Within DFT (PBEsol), SnGe2SeTe2 [P3m1] (+1.5% biaxial strain parallel to (0001)) is found to have a volume of 27 Å³/atom.

Within MACE-MPA-0 (machine-learned potential), BaCaYAsO6 [F-43m] is found to have a formation energy of -2.7 eV/atom.

Experimentally, unstrained SiO2 (stishovite, P42/mnm) has a = 4.179, c = 2.665 Å (298 K, X-ray diffraction) and a density of 4.28 g/cm³ (ambient conditions). stishovite (silica) (+2.4% [110] uniaxial strain) was studied in DFT (PBE), where its lattice constant a equals 4.290 Å, its lattice constant c equals 2.676 Å, its density equals 4.051 g/cm³, its mean distance to the nearest neighbour equals 1.772 Å, its shortest distance from O to its first shell of neighbours equals 1.766 Å and its longest distance from O to its first shell of neighbours equals 1.894 Å.

As measured, unstrained HgSe (F-43m) has a band gap of 0.0 eV (zero-gap material). Within r²SCAN+D3(BJ), cinnabar-type mercury selenide [P3221] (-0.5% biaxial strain parallel to (0001)) is found to have a computed band gap of 0.8 eV.

MnRu15Al4 [P4/mmm] was studied in DFT (PBE), where its lattice constant a equals 3.802 Å and its lattice constant c equals 19.17 Å.

sodium iridate (Na2IrO3) [C2/m] (+0.75% [100] uniaxial strain) was studied in DFT (PBE), where its longest distance from Ir to its first shell of neighbours equals 2.073 Å and its mean transverse strain equals -0.225 %.

Within HSE06@PBE, ordered CdS0.5Te0.5 [P-4m2] is found to have a computed smallest direct gap of 1.138 eV.

yttrium orthoaluminate (YAlO3) [I4/mcm] was studied in PBE0@PBE, where its computed band gap equals 6.2 eV.

Within DFT (PBEsol), As2Sb2S3Te3 [Cm] is found to have a volume of 26 Å³/atom.

Ti6MgAlC2 [P4/mmm] was studied in MACE-MPA-0 (machine-learned potential), where its bulk modulus equals 132 GPa.

Experiment gives SiC (3C, F-43m) a smallest direct gap of 5.8 eV (X5v-X1c critical point transition, assigned with band calculation, reflectivity). 18H-SiC [P3m1] was studied in HSE06@PBE, where its computed smallest direct gap equals 4.172 eV.

Fe2ZrSi2 [I4/mmm] (-2.4% biaxial strain parallel to (001)) was studied in rev-vdW-DF2, where its volume equals 13 Å³/atom.

ordered KTa0.5Nb0.5O3 [P4mm] was studied in DFT (PBE), where its volume equals 13 Å³/atom.

ordered In0.25Ga0.75S [P3m1] was studied in PET-MAD-S 1.6+D3(BJ) (machine-learned potential), where its shear modulus (Hill average) equals 21.55 GPa, its Young's modulus (Hill average) equals 54.33 GPa, its elastic constant C11 equals 107.6 GPa, its elastic constant C12 equals 34.67 GPa, its elastic constant C13 equals 11.82 GPa and its elastic constant C33 equals 46.38 GPa.

Within DFT (PBE), Mg3ScAg4 [Im-3m] is found to have a computed band gap of 0.0 eV.

Measurements on unstrained BaTiO3 (R3m) find a volume of 12.83 Å³/atom (diffraction). Within PET-MAD-S 1.6+D3(BJ) (machine-learned potential), rhombohedral BaTiO3 [R3m] (+3% biaxial strain in the (0001) plane) is found to have a volume of 14 Å³/atom.

ordered GaP0.2Sb0.8 [Imm2] was studied in r²SCAN+D3(BJ) (remark: doubtful: the gap is so narrow that the bands may be crossed or inverted), where its computed smallest direct gap equals 0.086 eV.

Within r²SCAN+rVV10, Sr2TiNbO6 [P4/mmm] (-3% biaxial strain parallel to (001)) (remark: doubtful: the k-mesh, or the interpolation on it, may be too coarse) is found to have a density of states within about 0.2 eV of the Fermi level of 0.193 states/eV per atom.

TiTaNbRu3 [Amm2] was studied in r2SCAN meta-GGA, where its lattice constant a equals 3.063 Å, its lattice constant b equals 4.421 Å, its lattice constant c equals 13.59 Å, its density equals 11.28 g/cm³, its mean distance to the nearest neighbour equals 2.654 Å and its shortest distance from Ti to its first shell of neighbours equals 2.613 Å.

Within DFT-LDA, ordered AlP0.5As0.5 [R3m] is found to have a formation energy of -0.5 eV/atom.

La2YAlO6 [R-3] was studied in DFT (PBE) (remark: doubtful: it includes the strain energy of another functional's geometry), where its formation energy equals -3.3 eV/atom.

Within MS2, ZnMn2O4 [Imma] (+1% biaxial strain in the (001) plane) is found to have a magnetic moment of 0.3 μB/atom.

ordered In0.5Ga0.5As0.75Sb0.25 [Cm] was studied in SevenNet-l3i5 (machine-learned potential), where its formation energy equals -0.2 eV/atom.

Ti4NbN5 [R-3m] was studied in MACE-MPA-0 (machine-learned potential), where its formation energy equals -1.6 eV/atom.